Calculated properties

formula, symmetry, case, theory, volume [Å³/atom], measured
W5TiN6, P3m1, -, HSE06 hybrid DFT, 11.6, -
B1 magnesium oxide, -, +3.6% (110) biaxial strain, DFT (PBEsol), 9.9, "unstrained MgO (Fm-3m): volume 9.35 Å³/atom (300 K, diffraction)"